First-principles data

Calculations on In<sub>4</sub>P<sub>3</sub>N [P-43m, No. 215] with PET-OMAD-S (machine-learned potential) yield a v<sub>t</sub> (polycrystal) of 2.622 km/s and a Debye temperature from elastic constants of 308.3 K.
With GGA-PBE, we obtain for the (010) IrPd<sub>2</sub>NiGe<sub>2</sub> surface [P2<sub>1</sub>/m, No. 11] (5.7 Å film) an average distance from each atom to its closest neighbor of 2.437 Å, an extent of the slab's atomic coordinates along the surface normal of 4.016 Å and a shortest interatomic distance d<sub>min</sub> of 2.349 Å.
With PBE+D3(BJ), we obtain for PtTe [R-3m, No. 166] an electronic DOS in a window of about ±0.4 eV centered on the Fermi energy of 0.464 states/eV per atom.
Calculations on the (100) La<sub>2</sub>Ni<sub>2</sub>Ga<sub>3</sub>Al surface [Cmmm, No. 65] (10.6 Å film) with GGA-PBE yield an average distance from each atom to its closest neighbor of 2.608 Å, an extent of the slab's atomic coordinates along the surface normal of 8.735 Å and a shortest interatomic distance d<sub>min</sub> of 2.363 Å.
Calculations on the (11-20) L11 CuNi surface (8.7 Å film) with GGA-PBEsol yield a work function φ of 4.60 eV.
With PBE0@PBE, we obtain for the (10-11) BaCd<sub>2</sub>P<sub>2</sub> surface [P-3m1, No. 164] (6.9 Å film) an IP of 4.30 eV.
With GGA-PBEsol, we obtain for AlGa3Sb4 [P-43m] a cell volume per atom of 28.7 Å^3/atom.
With GGA-PBE, we obtain for HfZrAu<sub>3</sub>In<sub>3</sub> [Fmm2, No. 42] a cell volume per atom of 20.4 Å^3/atom.
With HSE, we obtain for the (11-20) SrCdSnH<sub>2</sub> surface [P3m1, No. 156] (7.1 Å film) a calculated bandgap of 1.08 eV.
Calculations on N<sub>O</sub> (next to 1 Al and 2 Ga) in GaAlO<sub>3</sub> [P2<sub>1</sub>, No. 4] (8.33% N) with HSE06@PBE (remark: doubtful) yield a calculated widest DOS gap near the Fermi level E<sub>F</sub> of 2.807 eV. Experiment gives GaAlO3 (alloy, R-3c) a band gap of 6.45 eV (film, XPS energy-loss onset).
Calculations on In<sub>3</sub>GaAl<sub>4</sub> [Pm, No. 6] with GGA-PBEsol yield an average distance between Ga and its 12 nearest neighbours of 3.065 Å and an average distance between In and its 12 nearest neighbours of 3.117 Å.
With GGA-PBEsol, we obtain for Y<sub>4</sub>Sb<sub>2</sub>S<sub>3</sub> [P-6m2, No. 187] (remark: doubtful: differences from other cells or methods may come from unequal k-meshes, smearings or other settings) a stiffness matrix element C44 of 37.01 GPa, a Poisson's ratio (Voigt–Reuss–Hill average) of 0.304, a polycrystalline longitudinal elastic wave velocity v<sub>l</sub> of 4.644 km/s, a v<sub>t</sub> (polycrystal) of 2.465 km/s and a Debye temperature from elastic constants of 275.0 K.